Computed values

## InSb
B3LYP results
remark: without LO-TO splitting
highest phonon wavenumber at q = 0 (without LO–TO splitting): 166 cm^-1
expt.: highest zone-centre phonon = 179.6 cm⁻¹ (zincblende, 300 K, polarized micro-Raman)

## half-Heusler LiCdP
LAK results
lattice parameter a: 6.194 Å
expt.: a = 6.1 Å (MgAgAs type)

## hexagonal YAlO3 in P6_3/mmc, at the r2SCAN geometry
G0W0@r2SCAN results
calculated E_gap: 6.22 eV

## InNbO4 in P2/c
RPBE results
lattice parameter a: 4.932 Å
lattice parameter b: 5.937 Å
lattice parameter c: 5.236 Å
crystallographic angle β: 91.10 °
expt.: a = 4.843, b = 5.771, c = 5.149 Å (powder X-ray diffraction at ambient conditions, on the paper's own axes)

## zinc-blende BeSe in F-43m, on the r2SCAN structure
DD-RSH-CAM with spin-orbit coupling results
calculated E_gap: 3.81 eV
expt.: band gap = 4.3 eV (adamantine, 300 K)

## Pb2MnO4 in P-421c
r2SCAN+D3 results
remark: in its own antiferromagnetic order
net magnetization: 0.00 μB per atom

## Ba3V4O13 in C2/c
PBE0 results
calculated minimum direct band gap: 5.52 eV

## karelianite (V2O3)
vdW-DF-cx results
modulus of elasticity in shear (isotropic): 119 GPa
polycrystalline Young's modulus E: 307 GPa
Poisson's ratio (polycrystalline average): 0.294
elastic modulus C11: 359 GPa
elastic modulus C12: 158 GPa
elastic modulus C13: 201 GPa
expt.: shear modulus = 80.18 GPa (α-Al2O3 type (trigonal), single crystal, 273 K, Hill average, ultrasonic pulse), Poisson's ratio = 0.294 (α-Al2O3 type (trigonal), single crystal, 298 K, Hill average, ultrasonic pulse), C11 = 265 GPa (high-temperature metallic phase, 298 K), C12 = 71 GPa (trigonal, single crystal, 293 K, ultrasonic), C13 = 148 GPa (trigonal, single crystal, 293 K, ultrasonic)

## hexagonal Laves phase LaOs2
DFT-PBEsol results
mean atomic volume: 18.7 Å3/atom
expt.: LaOs2 (Fd-3m): volume = 19.29 Å³/atom (diffraction)

## K4Nb2S11 in Pca2_1
revTPSS results
mean atomic volume: 27.0 Å3/atom
expt.: volume = 25.87 Å³/atom (293 K, diffraction)

## TmPO4 in I4_1/amd
DFT (LDA) results
formation energy: -3.45 eV per atom
expt.: formation enthalpy = -1965 kJ/mol (powder, 298.15 K, oxide-melt solution calorimetry)

## brownmillerite Sr2Co2O5 in Ima2
revPBE+D3 results
net magnetization: 0.12 μB per atom

## chalcopyrite AgGaSe2 in I-42d
DFT-PBEsol results
formation energy: -0.41 eV per atom
expt.: formation enthalpy = -239.4 kJ/mol (298 K, EMF)

## hcp Re in P6_3/mmc
optB88-vdW results
elastic modulus C33: 654 GPa
elastic modulus C44: 151 GPa
elastic modulus C66: 168 GPa
expt.: C33 = 683 GPa (hcp), C44 = 162.5 GPa (single crystal, 298 K, adiabatic), C66 = 171.4 GPa (hexagonal, single crystal, 298 K)

## AgAsSe2 in R-3m
HSEsol results
calculated E_gap: 0.29 eV
expt.: AgAsSe2 (rocksalt (B1), Fm-3m): band gap = 0.9 eV

## cubic double perovskite Sr2AlNbO6
PBE0 results
high-frequency dielectric constant: 4.00

## Y3Ga5O12 in Ia-3d
r2SCAN+D4 results
vL: 7.18 km s⁻¹
transverse sound velocity: 3.95 km s⁻¹
Debye temperature θD: 581 K
expt.: Debye temperature = 585 K (garnet, from elastic constants)

## RbAuI3 in C2/m
HSEsol results
calculated E_gap: 1.27 eV
expt.: band gap = 1.11 eV (distorted double perovskite, monoclinic, powder absorption spectroscopy)

## BaMgF4 in Cmc2_1
rev-vdW-DF2 results
lattice parameter a: 4.135 Å
lattice parameter b: 14.581 Å
lattice parameter c: 5.846 Å
expt.: a = 4.126, b = 14.518, c = 5.821 Å (orthorhombic BaZnF4 type, single crystal, Cmc21 setting, single-crystal diffraction data from literature, on the paper's own axes)

## tetragonal FeSe
DFT-r2SCAN results
lattice parameter a: 3.936 Å
lattice parameter c: 5.760 Å
expt.: a = 3.779, c = 5.511 Å (293 K, diffraction)

## delafossite CuGaO2
DFT-HSE06 results
lattice parameter a: 2.980 Å
lattice parameter c: 17.134 Å
expt.: a = 3.028, c = 17.112 Å (diffraction)

## ZrTe3O8 in Ia-3
revPBE+D3 results
lattice parameter a: 11.216 Å
expt.: a = 11.308 Å (293 K, diffraction)

## tetragonal Ni3P
r2SCAN+rVV10 results
lattice parameter a: 8.840 Å
lattice parameter c: 4.316 Å
expt.: a = 8.956, c = 4.389 Å (Ni3P type, annealed at 700 C, multiphase sample, XRD)

## cubic Nb3Sn
PET-OMat (a learned potential that was trained on PBE), at its own relaxed structure and not DFT's results
formation energy: -0.18 eV per atom
expt.: NbSn0.3333 (alloy, Pm-3n): formation enthalpy = -21.59 kJ/mol, or -0.1678 eV/atom (298 K, Knudsen effusion mass spectrometry at high temperature)

## rock-salt EuO
vdW-DF2 results
K0: 89 GPa
expt.: bulk modulus = 110 GPa (298 K)

## Ba3P3O10Cl in Pca2_1, at the r2SCAN geometry
CAM-B3LYP results
calculated E_gap: 10.10 eV

## Cs2AgBiBr6 in Fm-3m
DFT-r2SCAN results
lattice parameter a: 11.341 Å
expt.: a = 11.278 Å (cubic double perovskite, 300 K, neutron powder diffraction)

## A15 Cr3Ga in Pm-3n
rVV10 results
lattice parameter a: 4.612 Å
expt.: a = 4.645 Å (Cr3Si type)

## CdSb in Pbca
revPBE+D3 results
elastic modulus C33: 73.0 GPa
elastic modulus C44: 10.0 GPa
elastic modulus C66: 19.4 GPa

## LuPd3 in Pm-3m
PBE0 results
formation energy: -1.06 eV per atom

## rhodochrosite (MnCO3) in R-3c
vdW-DF2 results
formation energy: -1.60 eV per atom
expt.: formation enthalpy = -213.9 kcal/mol (crystalline)

## Na2Zn3(SeO3)4 in C2/c, at the r2SCAN geometry
LC-ωPBE results
calculated E_gap: 10.56 eV